Calculated properties

Formula & Space group & Case & Method & Remark & Cell volume per atom [Å3/atom] & measured \\
\hline
GeSi5 & P3m1, no. 156 & at 2 GPa & PBE & - & 20 & - \\
Bi2Pb4PN & Amm2, no. 38 & - & PBE & - & 28 & - \\
ordered InAs0.5Sb0.5 & P-4m2, no. 115 & - & SCAN & - & 31 & - \\
SnGeSi2O8 & P1 & +0.75% uniaxial strain along [001] & PBE & - & 18 & - \\
CuPt & P3m1, no. 156 & +2.25% biaxial strain in the (0001) plane & MEAM (force field) & - & 14 & - \\
VZrSi4 & F222, no. 22 & - & PBEsol & - & 14 & - \\
CrZr2CN2 & P-3m1, no. 164 & - & PBE & - & 11 & - \\
AlFeLa2O6 & Fm-3m, no. 225 & at 7.5 GPa & PBEsol & doubtful & 10 & - \\
Ti3V3Al2C4 & P-3m1 & - & r²SCAN & - & 12 & - \\
L12 Pt3Ti & - & +0.5% biaxial strain in the (110) plane & PET-OMat-S (machine-learned potential) & - & 15 & unstrained Pt3Ti (Pm-3m): volume = 14.80 Å³/atom (diffraction) \\
cubic double perovskite NbYBa2O6 & - & +1% biaxial strain in the (111) plane & PBE & - & 16 & unstrained NbYBa2O6 (Fm-3m): volume = 14.99 Å³/atom (diffraction) \\
NiCu3 & Cmmm & +2.4% biaxial strain in the (100) plane & EAM (force field) & - & 12 & - \\